[r2SCAN] SrScCoRuAg (Pm): ΔHf = -0.28 eV per atom
[r²SCAN+U+rVV10] V2OCl4 (Pnna): crystallographic density Dx = 2.98 g/cm³, energy above the lowest-energy combination of other phases = 102 meV atom⁻¹
[r2SCAN] MoCu3 (P4/mmm, No. 123): cell volume per atom = 12.5 A^3/atom
[G₀W₀@HSE06 with spin-orbit coupling] InSbS (R-3m, No. 166): E_inv (G0W0, negative for inverted bands) = 0.35 eV, energy margin of the class assignment at the G0W0 level = 0.35 eV
[r²SCAN+rVV10] HgTl2Te (P4/mmm): net magnetic moment μ = 0.00 Bohr magnetons per atom
[r²SCAN+U] MnFe2IrO6 (R-3, No. 148): max. atomic moment = 3.88 μB, saturation magnetization = 0.44 T, energy gain of the FM state over the most stable alternative spin configuration = -168 meV per magnetic atom
[r²SCAN+U] MnZrO3 (R3c, No. 161): calculated energy gap = 3.64 eV
[r2SCAN] (210)-oriented MnCo2P surface (Fm-3m, No. 225): WF = 4.13 eV
[r2SCAN] Cr2Cu5Ga3 (Pmmm): net magnetic moment μ = 0.00 Bohr magnetons per atom
[r²SCAN+D4] Bi2SbSe3 (P-3m1, No. 164): ΔHf = -0.36 eV per atom
[HSE06] LiCoPO4 (Cc): cell volume per atom = 12.1 A^3/atom [experiment: LiCoPO4 (Pnma): volume = 10.12 Å³/atom (298 K, diffraction)]
[r2SCAN] CrAgGe2 (Cmmm, No. 65): crystallographic density Dx = 6.66 g/cm³, energy above the lowest-energy combination of other phases = 45 meV atom⁻¹, E_coh = 3.49 eV per atom, density of states at the Fermi level = 0.13 per eV per atom
[r2SCAN] Cu2AuGe (P4/mmm, No. 123): crystallographic density Dx = 11.45 g/cm³, energy above the lowest-energy combination of other phases = 135 meV atom⁻¹, E_coh = 3.67 eV per atom, density of states at the Fermi level = 0.26 per eV per atom
[r²SCAN+U] LiMn2O4 (P-4m2, No. 115): crystallographic density Dx = 4.24 g/cm³, energy above the lowest-energy combination of other phases = 13 meV atom⁻¹ [experiment: LiMn2O4 (spinel, Fd-3m): density = 4.2 g/cm³ (theoretical (X-ray) density)]
[HSE06 with spin-orbit coupling] PoTeSe (Cmc2_1, No. 36): ΔEg (smallest vertical gap minus band gap, HSE06 with SOC) = 0.25 eV, Eg(HSE06) − Eg(HSE06+SOC) = 0.40 eV, HSE06 gap w/o SOC = 0.72 eV
[r²SCAN+rVV10] Ni3TiTe5 (R-3m, No. 166): net magnetic moment μ = 0.00 Bohr magnetons per atom
[r²SCAN+U] BaTi2O4 (P2_1/m, No. 11): max. atomic moment = 0.66 μB, saturation magnetization = 0.00 T, energy gain of the FM state over the most stable alternative spin configuration = -17 meV per magnetic atom
[r²SCAN+rVV10] Cu5GaO3S (P2_1/c, No. 14): ΔHf = -0.80 eV per atom
[r²SCAN+rVV10] BaSnSb2S6 (P2_1/m, No. 11): net magnetic moment μ = 0.00 Bohr magnetons per atom
[r2SCAN] FeTa3N6 (P-1, No. 2): ΔHf = -0.99 eV per atom
[r²SCAN+rVV10] C16TeS2 (P1, No. 1), no spin: ΔHf = 0.03 eV per atom
[r²SCAN+rVV10] MgWMo2Se6 (P-1, No. 2): cell volume per atom = 21.7 A^3/atom
[r2SCAN] Y2Mn2O3S2 (I-4m2, No. 119): G = 38 GPa, Young modulus = 100 GPa
[r²SCAN+U] Mn3PdF8 (Cmmm), (100) surface: γ_surf = 0.56 J/m^2